DFT results

Crystal; Symmetry; Method; Bulk modulus [GPa]; experiment
YMn3Ni2; Amm2; r2SCAN; 97; -
SrRh2SnP; P4/nmm; r2SCAN; 117; -
YHfSn; P4/nmm; r2SCAN; 82; -
MgCu2; Fd-3m; LDA; 117; bulk modulus = 88 GPa
Ti2ZnGa; P4/mmm; r2SCAN; 117; -
Ba2Mg4InSn3; P-4m2; r2SCAN; 40; -
Sc2Fe3Ru; P6_3/mmc; r2SCAN; 139; -
LaAuSb2; P4/nmm; PBEsol, Reuss's bound at 300 K, on the crystal relaxed again in that; 70; -
alpha-GeTe; R3m; PBE0; 34; bulk modulus = 35 GPa (synchrotron powder XRD in a diamond anvil cell)
body-centered cubic Na; -; LAK; 8; bulk modulus = 6.42 GPa
LiF; Fm-3m; SCAN; 80; bulk modulus = 70 GPa (isothermal, extrapolated to 0 K)
La2MnGe4; Amm2; r2SCAN; 70; -
Ti2VIn; P4/mmm; r2SCAN; 113; -
Cs2Na(CO3)2; R-3m; r2SCAN; 26; -
Cr5Si; Cmmm; r2SCAN; 109; -
V5Co; Cmmm; r2SCAN; 187; -